[GFN1-xTB (tight binding)] c-boron arsenide: mean atomic volume = 13.1 Å3/atom; vs experiment: volume 13.63 Å³/atom (diffraction)